First-principles data

PBEsol run on tetragonal yttrium oxychloride, +1.5% isotropic strain within the (001) plane finished: unit-cell parameter a = 3.922 Å, cell parameter along the c axis = 6.449 Å, D_calc = 4.700 g cm⁻³, average nearest-neighbour interatomic distance = 2.475 Å, minimum first-shell distance around Cl = 2.945 Å, maximum distance from Cl to its first-shell neighbors = 3.922 Å [lab value: unstrained YOCl (PbFCl type, P4/nmm): a = 3.903, c = 6.597 Å]
PET-OMat-S (machine-learned potential) run on calcium sulfate (F-43m, no. 216), under an applied pressure of 2 GPa finished: atomic volume = 25 Å³/atom [lab value: CaSO4 (Cmcm) at ambient pressure: volume = 12.73 Å³/atom (diffraction)]
PET-MAD-S 1.6 (machine-learned potential) run on ordered Hf0.5Zr0.5S2, two-dimensional (2D) nanosheet, +1% in-plane biaxial strain finished: strain energy = 2.137 meV atom⁻¹, mean normal membrane stress (tension positive) = 0.860 N/m
PBEsol run on FeN3Th2 (Immm, no. 71) finished: enthalpy of formation = -1.5 eV atom⁻¹
PBE+U run on Mn2CoSn3O9 (C2/c) finished: unit-cell parameter a = 5.600 Å, b-axis lattice constant = 10.92 Å, cell parameter along the c axis = 13.21 Å, cell angle beta (conventional cell) = 97.70 deg
r2SCAN run on ruthenium dioxide (Pa-3, no. 205), under an applied pressure of 6 GPa finished: density of states within about 0.4 eV of the Fermi energy = 0.490 states/eV per atom
r2SCAN run on barium triselenide (P-421m, no. 113), +1.5% isotropic strain within the (001) plane (remark: without LO-TO splitting) finished: ω_max(Γ) = 250 cm^-1
PBE run on F3O4PSn3 (R3, no. 146), uniaxially strained by +1.6% along [1-100], zero transverse strain (remark: doubtful) finished: hole effective mass mh* harmonically averaged over directions = 4.162 m_e
PBEsol run on CrTaO4 (Pmn21), spins ferromagnetic finished: magnetic moment = 0.5 μB per atom
RPBE run on zirconium germanate (Pmn21, no. 31) finished: CBM effective mass = 0.38 m_e
PBE run on PdCoSn2Sb4 (C2/m) finished: unit-cell parameter a = 13.26 Å, b-axis lattice constant = 9.189 Å, cell parameter along the c axis = 9.309 Å, cell angle beta (conventional cell) = 134.3 deg
r2SCAN run on Ca2ZnO2Cl2 (I4/mmm), at 5 GPa finished: hole effective mass mh* harmonically averaged over directions = 0.705 m_e
PBEsol0 run on O9Pb3Sn2Zr (P-3m1, no. 164) finished: computed Eg = 4.6 eV
HSE06 run on WSSe, sheet, +0.75% biaxial strain in its plane finished: computed lowest direct band-gap energy E_dir = 2.230 eV
GW (G0W0@PBE) run on Al2BN3 (P3m1, no. 156) finished: computed lowest direct band-gap energy E_dir = 5.582 eV
PBE run on Ge3Si3N8 (C2), +1% biaxial strain in the (010) plane finished: strain energy = 1.978 meV atom⁻¹, mean in-plane stress σ∥ (positive = tensile) = 3.106 GPa